Crystal; Symmetry; Functional; Remark; Result; lab value
cubic WAu₃; Fm-3m, #225; DFT-r2SCAN; doubtful; density 18.96 g/cm³; -
hexagonal In₂GaB₃N₆; P-6, #174; rev-vdW-DF2; -; "density 4.322 g/cm³; mean distance to the closest neighbouring atom 1.605 angstrom; unit cell dimension a 5.128 angstrom; length of lattice vector c 7.015 angstrom; average distance from B to its 3 nearest neighbors 1.501 angstrom; average distance from Ga to its 3 nearest neighbors 1.779 angstrom"; -
monoclinic LiSrCa₃GaAs₄; Cm, #8; DFT-PBE; -; "density 3.834 g/cm³; mean distance to the closest neighbouring atom 2.703 angstrom; unit cell dimension a 16.34 angstrom; unit-cell parameter b 4.296 angstrom; length of lattice vector c 7.208 angstrom; angle between the a and c axes of the conventional cell 91.17 °"; -
Hf2TiZrO8; P-42m; DFT-PBEsol; -; "density 8.151 g/cm³; mean distance to the closest neighbouring atom 1.989 angstrom; unit cell dimension a 5.024 angstrom; length of lattice vector c 5.037 angstrom; average distance from Hf to its 4 nearest neighbors 2.077 angstrom; average distance from Ti to its 4 nearest neighbors 1.860 angstrom"; -
monoclinic In₂AlAsSb₂; Cm, #8; DFT-PBE; -; "density 4.982 g/cm³; mean distance to the closest neighbouring atom 2.665 angstrom; unit cell dimension a 16.63 angstrom; unit-cell parameter b 4.481 angstrom; length of lattice vector c 10.69 angstrom; angle between the a and c axes of the conventional cell 105.7 °"; -
orthorhombic Y₃AsP₂; Immm, #71; DFT-PBEsol; -; "density 4.949 g/cm³; mean distance to the closest neighbouring atom 2.806 angstrom; unit cell dimension a 3.994 angstrom; unit-cell parameter b 5.654 angstrom; length of lattice vector c 11.99 angstrom; average distance from As to its 6 nearest neighbors 2.850 angstrom"; -
tetragonal SrPbTi₂O₆; I-42m, #121; DFT-PBEsol; -; "density 6.770 g/cm³; mean distance to the closest neighbouring atom 2.097 angstrom; unit cell dimension a 5.518 angstrom; length of lattice vector c 7.840 angstrom; average distance from Sr to its 12 nearest neighbors 2.765 angstrom; average distance from Pb to its 12 nearest neighbors 2.765 angstrom"; -
tetragonal Hf₂CN; P4/mmm, #123; DFT (LDA); -; "density 13.76 g/cm³; mean distance to the closest neighbouring atom 2.259 angstrom; average distance from C to its 6 nearest neighbors 2.261 angstrom; average distance from N to its 6 nearest neighbors 2.261 angstrom"; -
monoclinic ScInGe₂O₇; C2, #5; DFT-PBE; -; "density 4.786 g/cm³; mean distance to the closest neighbouring atom 1.833 angstrom; unit cell dimension a 6.722 angstrom; unit-cell parameter b 8.869 angstrom; length of lattice vector c 4.982 angstrom; angle between the a and c axes of the conventional cell 103.0 °"; -
trigonal ordered Mg₀.₂₅Cd₀.₇₅O; P3m1, #156; DFT-PBEsol; -; "density 5.803 g/cm³; mean distance to the closest neighbouring atom 2.109 angstrom; unit cell dimension a 3.508 angstrom; length of lattice vector c 11.43 angstrom; average distance from Cd to its 4 nearest neighbors 2.181 angstrom; average distance from Mg to its 4 nearest neighbors 2.052 angstrom"; -
Pt3CoSi4; Cm; DFT-r2SCAN; -; "density 11.10 g/cm³; mean distance to the closest neighbouring atom 2.338 angstrom; unit cell dimension a 10.85 angstrom; unit-cell parameter b 7.048 angstrom; length of lattice vector c 5.917 angstrom; angle between the a and c axes of the conventional cell 90.07 °"; -
tetragonal Se₇S; I4/mmm, #139; DFT-PBE; -; "density 5.510 g/cm³; mean distance to the closest neighbouring atom 2.783 angstrom; unit cell dimension a 7.958 angstrom; length of lattice vector c 5.567 angstrom; average distance from S to its 6 nearest neighbors 2.798 angstrom; average distance from Se to its 6 nearest neighbors 2.804 angstrom"; -
YTaBr4Cl4; P2; PBE+D3(BJ); -; "density 3.973 g/cm³; mean distance to the closest neighbouring atom 2.469 angstrom; unit cell dimension a 6.376 angstrom; unit-cell parameter b 7.679 angstrom; length of lattice vector c 6.401 angstrom; angle between the a and c axes of the conventional cell 102.8 °"; -
Mn3VAl2B4; Cm; DFT-r2SCAN; -; "density 5.679 g/cm³; mean distance to the closest neighbouring atom 1.999 angstrom; unit cell dimension a 5.766 angstrom; unit-cell parameter b 5.814 angstrom; length of lattice vector c 5.647 angstrom; angle between the a and c axes of the conventional cell 104.8 °"; -
monoclinic Mn₂Nb₂O₇; C2/m, #12; DFT-PBEsol; not the ground state; "density 4.455 g/cm³; mean distance to the closest neighbouring atom 1.894 angstrom; unit cell dimension a 6.636 angstrom; unit-cell parameter b 8.791 angstrom; length of lattice vector c 5.326 angstrom; angle between the a and c axes of the conventional cell 102.0 °"; -
Sn2ZrTiO6; R3m; DFT-PBEsol; -; "density 5.873 g/cm³; mean distance to the closest neighbouring atom 2.005 angstrom; unit cell dimension a 5.713 angstrom; length of lattice vector c 14.18 angstrom; average distance from Sn to its 3 nearest neighbors 2.259 angstrom"; -
orthorhombic ordered Cd₀.₅Mg₀.₅Se; Pmc2₁, #26; DFT-PBEsol; -; "density 4.502 g/cm³; mean distance to the closest neighbouring atom 2.586 angstrom; unit cell dimension a 4.270 angstrom; unit-cell parameter b 7.353 angstrom; length of lattice vector c 6.924 angstrom; average distance from Mg to its 4 nearest neighbors 2.570 angstrom"; -
monoclinic Hf₄Zr₂C₃N₃; C2/m, #12; DFT (LDA); -; "density 11.49 g/cm³; mean distance to the closest neighbouring atom 2.252 angstrom; unit cell dimension a 12.10 angstrom; unit-cell parameter b 3.175 angstrom; length of lattice vector c 7.694 angstrom; angle between the a and c axes of the conventional cell 107.6 °"; -
triclinic InAl₃Ga₂N₆; P1, #1; DFT-PBEsol; -; "density 5.038 g/cm³; mean distance to the closest neighbouring atom 1.919 angstrom; unit cell dimension a 5.548 angstrom; unit-cell parameter b 5.548 angstrom; length of lattice vector c 6.089 angstrom; average distance from Ga to its 4 nearest neighbors 1.957 angstrom"; -
tetragonal SrPbRu₂O₆; I-42m, #121; DFT-PBEsol; -; "density 8.222 g/cm³; mean distance to the closest neighbouring atom 2.089 angstrom; unit cell dimension a 5.495 angstrom; length of lattice vector c 7.932 angstrom; average distance from Sr to its 12 nearest neighbors 2.776 angstrom; average distance from Pb to its 12 nearest neighbors 2.775 angstrom"; -
tetragonal Si₂GeC; P-4m2, #115; DFT-PBE; -; "density 3.812 g/cm³; mean distance to the closest neighbouring atom 2.084 angstrom; average distance from Ge to its 4 nearest neighbors 2.322 angstrom; average distance from C to its 4 nearest neighbors 2.004 angstrom"; -
tetragonal YScAl₂N₄; I-4m2, #119; DFT (LDA); -; "density 4.762 g/cm³; mean distance to the closest neighbouring atom 2.024 angstrom; unit cell dimension a 4.503 angstrom; length of lattice vector c 8.387 angstrom; average distance from Sc to its 6 nearest neighbors 2.240 angstrom; average distance from Al to its 6 nearest neighbors 2.156 angstrom"; -
hexagonal MgMn₆AlGa₂As₃; P-6m2, #187; DFT-PBE; -; "density 6.581 g/cm³; mean distance to the closest neighbouring atom 2.565 angstrom; unit cell dimension a 5.112 angstrom; length of lattice vector c 8.308 angstrom; average distance from Ga to its 6 nearest neighbors 2.562 angstrom; average distance from Al to its 6 nearest neighbors 2.535 angstrom"; -
monoclinic ordered In₀.₄Ga₀.₂Al₀.₄Sb; Cm, #8; DFT-PBE; -; "density 4.913 g/cm³; mean distance to the closest neighbouring atom 2.729 angstrom; unit cell dimension a 23.44 angstrom; unit-cell parameter b 4.516 angstrom; length of lattice vector c 6.384 angstrom; angle between the a and c axes of the conventional cell 105.8 °"; -
monoclinic Y₂Lu₂O₃S₃; Pm, #6; DFT-PBEsol; -; "density 6.256 g/cm³; mean distance to the closest neighbouring atom 2.349 angstrom; unit cell dimension a 6.334 angstrom; unit-cell parameter b 3.694 angstrom; length of lattice vector c 7.648 angstrom; angle between the a and c axes of the conventional cell 94.73 °"; -
trigonal ordered Al₀.₅Ga₀.₅Te₀.₅Se₀.₂₅S₀.₂₅; P3m1, #156; PBE+D3(BJ); -; "density 4.367 g/cm³; mean distance to the closest neighbouring atom 2.514 angstrom; unit cell dimension a 3.880 angstrom; length of lattice vector c 16.32 angstrom; average distance from Ga to its 4 nearest neighbors 2.484 angstrom; average distance from Al to its 4 nearest neighbors 2.588 angstrom"; -
monoclinic ordered In₀.₄Ga₀.₄Al₀.₂P₀.₈As₀.₂; Cm, #8; DFT-r2SCAN; -; "density 4.338 g/cm³; mean distance to the closest neighbouring atom 2.414 angstrom; unit cell dimension a 13.30 angstrom; unit-cell parameter b 3.999 angstrom; length of lattice vector c 9.824 angstrom; angle between the a and c axes of the conventional cell 119.4 °"; -
TiSe2O6; P21/c; DFT-PBEsol; -; "density 3.961 g/cm³; mean distance to the closest neighbouring atom 1.740 angstrom; unit cell dimension a 4.766 angstrom; unit-cell parameter b 8.342 angstrom; length of lattice vector c 6.790 angstrom; angle between the a and c axes of the conventional cell 110.4 °"; a = 4.741, b = 8.255, c = 6.755 Å (crystal structure determination, on the paper's own axes)
rhombohedral ordered Na₀.₅Li₀.₅NbO₃; R3, #146; DFT-PBE; -; "density 4.402 g/cm³; mean distance to the closest neighbouring atom 1.960 angstrom; unit cell dimension a 5.393 angstrom; length of lattice vector c 14.00 angstrom; average distance from Nb to its 6 nearest neighbors 2.020 angstrom"; -
SnPbGe2Si20; P1; DFT-PBEsol; -; "density 3.339 g/cm³; mean distance to the closest neighbouring atom 2.377 angstrom; unit cell dimension a 7.849 angstrom; unit-cell parameter b 8.775 angstrom; length of lattice vector c 8.788 angstrom; average distance from Sn to its 4 nearest neighbors 2.531 angstrom"; -
orthorhombic RbCuTiPN; Pmm2, #25; DFT-PBEsol; -; "density 4.028 g/cm³; mean distance to the closest neighbouring atom 2.261 angstrom; average distance from N to its 4 nearest neighbors 2.067 angstrom; average distance from P to its 4 nearest neighbors 2.330 angstrom"; -
Ba4F4BrClI2; I4mm; DFT-PBEsol; -; "density 5.221 g/cm³; mean distance to the closest neighbouring atom 2.884 angstrom; unit cell dimension a 6.297 angstrom; length of lattice vector c 15.95 angstrom; average distance from Br to its 8 nearest neighbors 3.395 angstrom; average distance from Cl to its 8 nearest neighbors 3.273 angstrom"; -